Computed values

Crystal & Space group & System & Theory & Remark & Mean atomic volume [A^3/atom] & experiment \\
\hline
FeCoNi2 & #216 & 6 GPa & SevenNet-0 (machine-learned potential) & - & 11 & - \\
PbSn4S5 & I4/mmm & -1% uniaxial strain along [001] & MACE-MPA-0 (machine-learned potential) & - & 25 & - \\
CoNiO2 & #10 & - & PET-OMat-S (machine-learned potential) & doubtful & 10 & - \\
La2Cu2Mg & #127 & - & PBE+D3 & - & 24 & volume 24.86 Å³/atom (diffraction) \\
SmPtSi3 & #107 & -1% equibiaxial strain in (001) & GGA-PBE & - & 18 & - \\
ZrS & #129 & - & LDA & - & 17 & volume 19.88 Å³/atom (diffraction) \\
chalcopyrite CuGaSe2 & - & 4 GPa & GGA-PBE & - & 21 & CuGaSe2 (I-42d) at ambient pressure: volume 21.76 Å³/atom (293 K, diffraction) \\
MnFePd3Ni3 & #47 & - & CHGNet 0.3.0 (machine-learned potential) & - & 13 & - \\